{"formula": "CaIn2O4", "sg": "Fd-3m", "case": "-2.4% equibiaxial strain in (001)", "measured": "unstrained CaIn2O4 (orthorhombic, Pnma): band gap 3.88 eV (powder, diffuse reflectance)", "xc": "HSE06", "computed band gap [eV]": 3.6}